PbGa4Si (space group R3m) (-1% uniaxial strain along [0001]) was studied in GGA-PBEsol, where its density of states within about 0.2 eV of the Fermi energy equals 0.424 states/eV per atom, its strain energy per atom equals 0.214 meV atom⁻¹ and its axial stress under uniaxial loading (tensile positive) equals -0.213 GPa.
Within HSE, a freestanding sheet of ZrVSe4 is found to have a largest local magnetic moment (spin contribution) of 1.677 μB.
FeB-type HfSi (-1.2% biaxial strain in the (100) plane) was studied in PET-OMat-S (machine-learned potential), where its atomic volume equals 16.9 Å³ per atom. Measurements on unstrained HfSi (Pnma) find a volume of 16.97 Å³/atom (diffraction).
HfTaB2 (space group P4/mmm) (on the lattice of HfTaC2) was studied in MACE-MPA-0 (machine-learned potential), where its elastic tensor component C44 equals 93.38 GPa, its Poisson's ratio (Hill) equals 0.309, its vL (polycrystal) equals 6.503 km/s, its transverse wave speed cT in a polycrystalline solid equals 3.418 km/s and its Debye characteristic temperature from elastic data equals 500.0 K.
Within r2SCAN+D4, In2TeSe (space group P63mc) is found to have a computed bandgap of 0.60 eV.
TaZrYLu (space group Pmm2) (at 2 GPa) was studied in TPSS, where its computed bandgap equals 0.00 eV.
Within rev-vdW-DF2, Sn2Ge2SSe2Te (space group Pm) is found to have an atomic volume of 26.3 Å³ per atom.
Within GGA-PBEsol, In2Ag2SeTe3 (space group C2) (-2.4% biaxial strain in the (001) plane) is found to have a largest Te–ligand distance in the first coordination shell of 2.795 Å and a perpendicular strain ε⊥ along the (001) normal of 2.951 %.
Within PBE+U, PbMnBiO5 (space group C2/m) is found to have a magnetization M of 0.25 μB/atom.
La3Cr5PbO14 (space group P321) was studied in PBE+U, where its formation enthalpy equals -2.52 eV atom⁻¹.
Within r2SCAN+D3(BJ), wurtzite AlP (space group P63mc) is found to have an atomic volume of 20.3 Å³ per atom.
Within LDA, NbTaLi2O6 (space group C2) (-1% biaxial strain in the (100) plane) is found to have a computed bandgap of 3.60 eV.
Within PBE0@PBE, AlIn3O6 (space group R3) (+2.4% biaxial strain in the (10-10) plane) is found to have a computed bandgap of 3.53 eV.
Within GGA-PBEsol, HfMgCaGe2 (space group Cmmm) (remark: without LO-TO splitting) is found to have a highest Γ-point phonon frequency of 288 cm-1.
Within GGA-PBEsol, WBi2O6 (space group Aea2) (-0.8% uniaxial strain along [001]) is found to have a unit-cell parameter a of 5.481 Å, a unit-cell edge length b of 16.50 Å, a length of lattice vector c of 5.432 Å, a D_calc of 9.436 g cm⁻³, an average nearest-neighbor distance of 1.998 Å and a shortest W–neighbor distance in the first coordination shell of 1.804 Å. Experiment gives WBi2O6 (Aea2) a = 5.461 Å (nanostructure, powder XRD, on the paper's own axes). Experiment gives unstrained WBi2O6 (Pca21) a density of 9.5 g/cm³.
Within LDA, BiInCu3Au (space group P-6m2) is found to have a computed bandgap of 0.00 eV.
Within MACE-MPA-0+D3(BJ) (machine-learned potential), zincblende GaSb is found to have an atomic volume of 28.7 Å³ per atom.
AgKBr2 (space group P-3m1) (at 2 GPa) was studied in GGA-PBE, where its computed bandgap equals 2.35 eV.
Within LDA, a sheet of CdBr2 is found to have a CBM depth below vacuum of 4.00 eV.
V2Au4O7 (space group P-3m1) was studied in PET-MAD-S 1.6 (machine-learned potential), where its atomic volume equals 13.4 Å³ per atom.
CsKGe2Br6 (space group Pm) was studied in r2SCAN+D3(BJ) (remark: doubtful), where its reciprocal of the direction-averaged inverse hole effective mass equals 2.579 m0.
4H-Si (space group P63/mmc) was studied in PBE0, where its computed bandgap equals 1.82 eV. As measured, Si (diamond structure, Fd-3m) has a band gap of 1.1 eV (0 K).
In2NiF8 (space group P21/c) was studied in r²SCAN, where its largest local magnetic moment (spin contribution) equals 1.780 μB.
Within HSEsol, marcasite-type OsSb2 is found to have a computed Eg^dir of 1.419 eV.
AlScN2 (space group R3m) (+1.5% biaxial strain in the (10-10) plane) was studied in HSE, where its computed bandgap equals 4.10 eV.
NbV2TiO8 (space group Pm) was studied in GGA-PBEsol, where its density of states within about 0.4 eV of the Fermi energy equals 0.378 states/eV per atom, its spin polarisation of the electronic states near the Fermi level equals 76.26 % and its largest local magnetic moment (spin contribution) equals 1.250 μB.
FeNaO2 (space group C2/m) (-0.5% biaxial strain in the (100) plane) was studied in GGA-PBE, where its unit-cell parameter a equals 5.387 Å, its unit-cell edge length b equals 2.998 Å, its length of lattice vector c equals 5.635 Å, its D_calc equals 4.266 g cm⁻³, its average nearest-neighbor distance equals 2.124 Å and its shortest Na–neighbor distance in the first coordination shell equals 2.381 Å. Experiment gives unstrained FeNaO2 (phase not stated) a density of 4.05 g/cm³.
CoMgTi4O8 (space group F-43m) was studied in AM05 (remark: doubtful: it includes the strain energy of another functional's geometry), where its formation enthalpy equals -2.64 eV atom⁻¹.
Within GGA-PBEsol, delta-TiN is found to have a density of states within about 0.2 eV of the Fermi energy of 0.401 states/eV per atom, a Fermi-surface average of vF of 7.365 10⁵ m/s, a polycrystalline shear modulus in the Voigt-Reuss-Hill approximation of 201.7 GPa, a Young's modulus (Voigt–Reuss–Hill average) of 494.9 GPa, an elastic tensor component C11 of 644.0 GPa and an elastic tensor component C12 of 131.2 GPa. In experiments on it, the shear modulus is 176.2 GPa, the Young's modulus is 343 GPa, the C11 is 625 GPa (cubic) and the C12 is 165 GPa (cubic).
Within revPBE, Mo3W4N7 (space group P3m1) (remark: doubtful: it includes the strain energy of another functional's geometry) is found to have a ΔE relative to the P-6m2 ordered structure (21% unlike pairs) of 6.485 meV atom⁻¹.
Within CHGNet 0.3.0 (machine-learned potential), WSiC2 (space group P63mc) (+3% uniaxial strain along [11-20]) is found to have a strain energy per atom of 4.635 meV atom⁻¹ and an axial stress under uniaxial loading (tensile positive) of 4.473 GPa.
Within PET-OMat-S (machine-learned potential), HfNbMo2C2 (space group P3m1) is found to have a polycrystalline shear modulus in the Voigt-Reuss-Hill approximation of 89.48 GPa, a Young's modulus (Voigt–Reuss–Hill average) of 235.5 GPa, an elastic tensor component C11 of 381.7 GPa, an elastic tensor component C12 of 118.6 GPa, an elastic tensor component C13 of 137.7 GPa and an elastic tensor component C33 of 365.4 GPa.